Calculations on BiGaS2Te (space group Imm2) with mBJ (remark: doubtful) yield a m_e* of 1.06 mₑ. With GFN1-xTB (tight binding), we obtain for 4H-germanium carbide ((0001)-plane biaxial strain: -2%) a m_e* of 0.36 mₑ. With DFT-PBEsol, we obtain for cubic perovskite barium zirconium oxide (uniaxially strained by -0.8% along [110]) a m_e* of 0.47 mₑ. With rev-vdW-DF2, we obtain for LiOH (space group P4/nmm) (-2% biaxial strain in the (001) plane) (remark: doubtful: the differences between the cells may be largely numerical noise or rounding) a m_e* of 0.68 mₑ. Experimentally, SiC (phase not stated) has an electron mass of 0.6 m_e. Calculations on 2H-SiC (space group P63mc) with DFT-PBEsol yield a m_e* of 0.35 mₑ. With DFT-PBEsol, we obtain for ordered Ge0.25Si0.75O2 (space group C2) (ε_biax = +1% in the (001) plane, all other strains zero) a m_e* of 0.63 mₑ. Calculations on ZrGeSi2O8 (space group C2/m) (ε_biax = +2.4% in the (001) plane, all other strains zero) with DFT-r2SCAN (remark: doubtful) yield a m_e* of 0.60 mₑ. With PBEsol+D3(BJ), we obtain for ordered In0.25Ga0.75Te0.25Se0.75 (space group P3m1) (ε_biax = -2.4% in the (0001) plane, all other strains zero) a m_e* of 0.09 mₑ. With PBE+D3(BJ), we obtain for monoclinic caesium hydrogen sulphate a m_e* of 0.48 mₑ. Measurements on unstrained Cu2O (cuprite, Pn-3m) find an electron mass of 0.985 m_e (time-resolved cyclotron resonance). Calculations on Cu2O (red copper oxide) (space group Pn-3m) ([001]–[110] shear strain: +4.5%) with r2SCAN+D4 yield a m_e* of 0.93 mₑ. Calculations on HfSi2O6 (space group C222) ([100]–[010] shear strain: +3.6%) with DFT (LDA) yield a m_e* of 0.56 mₑ. With DFT-PBEsol, we obtain for Tl3BiCl6 (space group Fm-3m) a m_e* of 0.66 mₑ.